* ScAlN₂ (#156): DFT-PBEsol formation energy per atom -1.55 eV/atom
* Sc₄SeS₃ (#221): DFT-PBEsol formation energy per atom -1.92 eV/atom
* RuIrAgCu (P3m1): DFT-PBE formation energy per atom 0.18 eV/atom
* Ni3OsAl4 (Im-3m): DFT-PBEsol formation energy per atom -0.62 eV/atom
* ZrScN₂ (#59), SL with (m, n) = (2, 2): PBEsol+SOC (remark: doubtful: it includes the strain energy of another functional's geometry) formation energy per atom -2.08 eV/atom
* CsICl₂ (cesium dichloroiodide) (#166): PET-OMat-S (machine-learned potential) formation energy per atom -1.32 eV/atom; vs expt.: formation enthalpy = -511 kJ/mol (powder, reaction calorimetry with aqueous silver nitrate)
* HgZn₂Te₃ (#119): vdW-DF-C09 formation energy per atom -0.19 eV/atom
* LaSc₃As₄ (#221): optB88-vdW formation energy per atom -1.37 eV/atom
* hexagonal molybdenum phosphide: PET-OMAD-S (machine-learned potential) formation energy per atom -0.76 eV/atom
* InAl₂N₂Sb (#119): DFT-PBE formation energy per atom -0.13 eV/atom
* Li2CGe (P63/mmc): MACE-MPA-0 (machine-learned potential) formation energy per atom 0.74 eV/atom
* TaCo₂Al (#123): MACE-MPA-0 (machine-learned potential) (remark: doubtful: it relaxed to a cell whose proportions differ from the given one's by over 8%) formation energy per atom -0.40 eV/atom
* ZrRuNb2N4 (P-6m2): DFT-PBEsol formation energy per atom -0.84 eV/atom
* HfBe₇ (#187): DFT-PBEsol formation energy per atom 0.28 eV/atom
* NiAs-type SnCu: PET-OMAD-S (machine-learned potential) formation energy per atom -0.06 eV/atom
* GaBPSb (#156): DFT-PBEsol formation energy per atom -0.02 eV/atom
* Au₂Bi (#227): SevenNet-0 (machine-learned potential) formation energy per atom 0.00 eV/atom
* TiRuCN (P3m1): AM05 (remark: doubtful: it includes the strain energy of another functional's geometry) formation energy per atom -0.26 eV/atom
* ZrNbC (#160): r2SCAN+SOC (remark: doubtful: it includes the strain energy of another functional's geometry) formation energy per atom -0.63 eV/atom
* WNbC2 (Pmm2): DFT-PBEsol formation energy per atom -0.21 eV/atom
* CaNiBN (#129): DFT-PBE formation energy per atom -0.89 eV/atom
* vacancy-ordered double perovskite cesium tellurium chloride: DFT-PBE formation energy per atom -1.39 eV/atom
* CaCAs₂ (#166): PET-OMat-S (machine-learned potential) formation energy per atom 0.20 eV/atom
* TiSi2 (I4/mcm): DFT-PBEsol formation energy per atom -0.11 eV/atom; vs expt.: TiSi2 (orthorhombic, Fddd): formation enthalpy = -42.9 kcal/mol